[r2SCAN+rVV10] ReCuO4 (I-4, #82): cell volume per atom = 15.1 Å³/atom
[PBE] (110)-oriented Ga2PtLi surface (Fm-3m, #225): workfunction = 4.11 eV
[r2SCAN] CdNiMgLu2 (Cmcm, #63): cell volume per atom = 21.8 Å³/atom
[r2SCAN] Al12Co (I4/mmm, #139): calculated energy gap = 0.00 eV
[r2SCAN+rVV10] tetragonal LaOF: E_f = -4.20 eV per atom [experimental value: LaOF (R-3m): formation enthalpy = -1211 kJ/mol (powder, 298 K, oxide melt drop solution calorimetry)]
[r2SCAN] CaHfS3 (Pnma): E_f = -2.04 eV per atom
[DD-r2SCANH with spin-orbit coupling] YOBr (R-3m, #166): calculated energy gap = 5.94 eV
[r2SCAN] AlCsSiO4 (P31c, #159): E_f = -3.02 eV per atom
[r2SCAN] Pu3Ni2B2N3 (I4/mmm, #139): maximum on-site magnetic moment = 4.31 μ_B, Js = 1.40 T, unsigned degree of spin polarisation at EF = 48 %, lowest energy among non-FM spin configurations, referenced to FM = 15 meV per magnetic atom
[r2SCAN+rVV10] SnTlF7 (P2_1, #4): cell volume per atom = 13.8 Å³/atom
[PBEsol Born-Oppenheimer dynamics] −2.5%-strained GaP with one Zn atom knocked off its site: threshold displacement energy = 6.58 eV
[r2SCAN+rVV10] (10-2)-oriented SnCl4 surface (P2_1/c, #14): surface energy = 0.24 J/m^2
[r2SCAN] La3AgO5 (Pm, #6): density = 6.16 g/cm3, decomposition energy ΔEd (compound minus competing phases) = 41 meV atom⁻¹, cohesive energy of the solid = 6.28 eV per atom
[r2SCAN+rVV10] half-Heusler RuVSb: cell volume per atom = 17.9 Å³/atom
[r2SCAN+rVV10] ThSi2 (P6/mmm), (10-10) surface: workfunction = 4.45 eV
[RPBE harmonic vibrations] Ag3Pd/Ag(111), 40 °C: ν(M–CO) of atop CO = 404 1/cm
[rev-vdW-DF2] Pb2CaI6 (R-3m, #166): magnetic moment = 0.00 Bohr magnetons per atom
[RPBE] slab of platinum on rhodium on ruthenium (0001) subjected to −1.2 percent strain: mean d-band energy = -2.50 eV, lowest exchange energy Eex with the second layer = 0.58 eV, height of OH above the scaling line = 0.25 eV
[HSE06] SnCsBr2Cl (Pnma, #62): calculated min. direct gap = 3.68 eV [experimental value: SnCsBr2Cl (alloy, Pm-3m): band gap = 2.1 eV (diffuse reflectance)]
[r2SCAN] PdAsP (Cc, #9): density = 6.38 g/cm3, cohesive energy of the solid = 3.84 eV per atom
[r2SCAN] Mg2CaAs2 (P-3m1, #164): density = 3.40 g/cm3 [experimental value: density = 3.4 g/cm³ (Al2CaSi2 type, X-ray density)]
[optB86b-vdW] ordered Ga0.5Al0.5P (P-4m2, #115): magnetic moment = 0.00 Bohr magnetons per atom
[HSE06 with PBE spin-orbit shift and PBE potential alignment] cation-first ZnTe/GaInAsSb interface with GaInAsSb under +0.25% strain (remark: positive if it keeps its carrier in the second material): valence-band offset ΔEv = 0.795 eV, conduction band offset (CBO) = 1.14 eV
[PBE] +0%-strained GaN heterostructure with nitride monolayers ordered Al–Ga–Al–Al–Al–Al, a top layer of NbN and indium in plane 4 of the channel (remark: planes in order from the GaN): mean barrier height ⟨ΦB⟩ = 1.31 eV, minimum nitride-plane buckling Δz_min = 0.58 Å, 2DEG depth z_2DEG = 7.84 Å